Calculated properties

PBE gives CoAu4 (P-1) a net magnetization of 0.00 μB/atom.
PBEsol predicts that GdIn (Pm-3m) has a net magnetization of 3.60 μB/atom.
PBE+U predicts that gadolinium stannate (Fd-3m) has a net magnetization of 1.27 μB/atom.
PBE gives L10 FeNi (P4/mmm) a net magnetization of 1.61 μB/atom. In experiments on FeNi (alloy, Fm-3m), the saturation moment per atom is 1.64 μB (magnetic induction).
vdW-DF-cx predicts that FeTaP2I2 (P-6m2) (+1.6% biaxial strain in the (0001) plane) has a net magnetization of 0.24 μB/atom.
PBE predicts that WFe22B6 (F-43m) has a net magnetization of 1.45 μB/atom.
PBE gives La2RuAlO6 (R-3) (-0.5% uniaxial strain along [0001]) a net magnetization of 0.10 μB/atom.
r²SCAN gives Na2V2B2O7 (P-31c) a net magnetization of 0.00 μB/atom.
vdW-DF-cx predicts that CoNi3 (Cmmm) (-1% biaxial strain in the (001) plane) has a net magnetization of 0.87 μB/atom. In the lab, unstrained Co0.25Ni0.75 (alloy, Fm-3m) shows a saturation moment per atom of 0.89 μB.
PBE predicts that Cr4AlN3 (P6_3/mmc) has a net magnetization of 0.81 μB/atom.
r²SCAN gives K3Co2Nb3O12 (P-62m) a net magnetization of 0.00 μB/atom.
LDA predicts that Fe3Pt2Ni5 (C2/m) (+3% biaxial strain in the (001) plane) has a net magnetization of 1.22 μB/atom.
PBEsol gives VWO5 (Pmn21) (spins ferromagnetic) a net magnetization of 0.12 μB/atom.
AM05+U gives ferric vanadate (Cmcm) (remark: not the ground state) a net magnetization of 0.83 μB/atom.
LDA gives cerium hexaboride (Pm-3m) a net magnetization of 0.09 μB/atom.
vdW-DF-cx predicts that beta-iron monoboride has a net magnetization of 0.57 μB/atom. When it is measured, the saturation moment per atom is 0.56 μB (FeB type, bulk magnetic measurements).
LDA predicts that CrWN2 (P-6m2) has a net magnetization of 0.00 μB/atom.
r²SCAN gives Fe3Ag2TeO8 (P-1) a net magnetization of 0.30 μB/atom.
PBEsol+U predicts that ordered MnSe0.5Te0.5 (P2/m) has a net magnetization of 0.00 μB/atom.
SCAN gives Fe2Pt3Ni3 (Pmm2) (+2.4% biaxial strain in the (001) plane, other dimensions held) a net magnetization of 1.30 μB/atom.
PBE gives Cu2Mn2AsSb (P4mm) (remark: not the ground state) a net magnetization of 0.70 μB/atom.
r²SCAN predicts that RbMnGaF6 (Imma) has a net magnetization of 0.00 μB/atom.
revTPSS gives triiron aluminide (Pm-3m) (at 12 GPa) a net magnetization of 1.68 μB/atom. Experimentally, Fe3Al (Fm-3m) at ambient pressure has a saturation moment per atom of 1.3 μB.
WC predicts that MnFeCo3Pt3 (P4mm) has a net magnetization of 1.50 μB/atom.